Task: estimate the DFT-PBEsol result for Rh<sub>2</sub>ZnSi (P4/mmm) (keeping the Rh<sub>2</sub>ZnAl lattice).
Answer: computed E<sub>g</sub> 0.0 eV

Task: estimate the DFT-HSE06 result for In<sub>5</sub>Ge (P2/m).
Answer: computed E<sub>g</sub> 0.0 eV

Q: What does HSE03 give for Hf2Ti2BiSb (I4mm)?
A: The computed E<sub>g</sub> is 0.0 eV.

Q: What does DFT-HSE06 give for CsKLi<sub>2</sub>O<sub>2</sub> (Cm)?
A: The computed E<sub>g</sub> is 3.3 eV.

Q: What does DFT-HSE06 give for NaLi<sub>3</sub>Cl<sub>4</sub> (Imm2)?
A: The computed E<sub>g</sub> is 6.6 eV.

Task: estimate the DFT-PBEsol result for Sr<sub>4</sub>Ga<sub>6</sub>O<sub>12</sub>Te (I-43m).
Answer: computed E<sub>g</sub> 2.0 eV

Q: What does r2SCAN+SOC give for BeCdGe<sub>2</sub>As<sub>4</sub> (I-42m)?
A: The computed E<sub>g</sub> is 0.0 eV.

Q: What does DFT-r2SCAN give for Ga<sub>2</sub>AlAs<sub>3</sub> (I-4m2) (pressure: 1 GPa)?
A: The computed E<sub>g</sub> is 1.5 eV.

Q: What does DFT-PBEsol give for SnSi<sub>2</sub> (I-4m2) (pressure: 2 GPa) (remark: doubtful: the gap is so narrow that the bands may be crossed or inverted)?
A: The computed E<sub>g</sub> is 0.1 eV.

Q: What does HSEsol give for ZrRuRhGa (F-43m) ([110], [001] shear strain component = +3.38%)?
A: The computed E<sub>g</sub> is 0.0 eV.

Task: estimate the DFT-HSE06 result for Cs<sub>3</sub>RbAu<sub>2</sub>AsP (Pm).
Answer: computed E<sub>g</sub> 1.4 eV

Q: What does DFT-r2SCAN give for RhCd<sub>2</sub> (P4/mmm)?
A: The computed E<sub>g</sub> is 0.0 eV.

Q: What does DFT-r2SCAN give for KNa2SbO4 (I-42m)?
A: The computed E<sub>g</sub> is 3.3 eV.

Q: What does DFT-r2SCAN give for LiTiTe<sub>2</sub> (P-3m1) (keeping the LiScTe<sub>2</sub> lattice)?
A: The computed E<sub>g</sub> is 0.0 eV.

Q: What does r2SCANh give for CaMgVI<sub>6</sub> (P312) ((0001) biaxial strain, ε = +2%)?
A: The computed E<sub>g</sub> is 3.6 eV.

Task: estimate the M06-2X result for Zn6S2SeTe3 (P3m1).
Answer: computed E<sub>g</sub> 3.8 eV

Task: estimate the DFT-HSE06 result for Sc4InAl (P-6m2) (+4.5% shear strain between [0001] and [1-100]).
Answer: computed E<sub>g</sub> 0.0 eV

Q: What does PBEsol+DMFT give for TiWGe<sub>4</sub> (F222)?
A: The computed E<sub>g</sub> is 0.0 eV.

Q: What does HSEsol+SOC give for Lu<sub>2</sub>InSn<sub>3</sub>O<sub>6</sub> (C2/m) ((010) biaxial strain, ε = -3%)?
A: The computed E<sub>g</sub> is 0.0 eV.

Q: What does DFT (LDA) give for Cs<sub>2</sub>Li<sub>4</sub>Br<sub>5</sub>Cl (I-42m) (pressure: 1 GPa)?
A: The computed E<sub>g</sub> is 4.8 eV.

Q: What does r2SCAN-L give for PtNiSi (P4/nmm)?
A: The computed E<sub>g</sub> is 0.0 eV.
Measurements on PtNiSi (P-62m) find a band gap of 0 eV (metallic, no gap).

Task: estimate the SCAN result for InNiSb (F-43m).
Answer: computed E<sub>g</sub> 0.0 eV

Task: estimate the GLLB-SC result for MgZn2O3 (P3m1) (at 15 GPa).
Answer: computed E<sub>g</sub> 3.4 eV
Measurements on MgZn2O3 (alloy, P63mc) find a band gap of 3.99 eV (film, optical transmission).

Task: estimate the DFT-HSE06 result for NaFeO<sub>3</sub> (R-3).
Answer: computed E<sub>g</sub> 2.7 eV

Task: estimate the LAK result for SnPbAuI<sub>7</sub> (P1).
Answer: computed E<sub>g</sub> 1.2 eV

Task: estimate the HISS+SOC result for NaBiHf<sub>2</sub>O<sub>6</sub> (Imm2) (-2% [001] uniaxial strain).
Answer: computed E<sub>g</sub> 4.4 eV

Task: estimate the DFT-PBEsol result for Au<sub>2</sub>InZn<sub>3</sub> (P-4m2).
Answer: computed E<sub>g</sub> 0.0 eV

Task: estimate the DFT-r2SCAN result for Mg<sub>6</sub>PtGa<sub>2</sub> (P-62m).
Answer: computed E<sub>g</sub> 0.0 eV

Task: estimate the PBEsol+D3(BJ) result for Be<sub>2</sub>SSe (P-4m2) (+1.6% [110] uniaxial strain).
Answer: computed E<sub>g</sub> 2.2 eV

Q: What does GW (G0W0 from r2SCAN) give for Sr<sub>4</sub>SbCl<sub>5</sub> (Immm) (keeping the Ba<sub>4</sub>SbCl<sub>5</sub> lattice)?
A: The computed E<sub>g</sub> is 3.1 eV.

Q: What does HISS give for V2SnWS8 (Pmm2)?
A: The computed E<sub>g</sub> is 0.0 eV.

Q: What does PBE0-1/3 give for In<sub>2</sub>GaAlO<sub>6</sub> (P-6m2) (pressure: 20 GPa)?
A: The computed E<sub>g</sub> is 5.8 eV.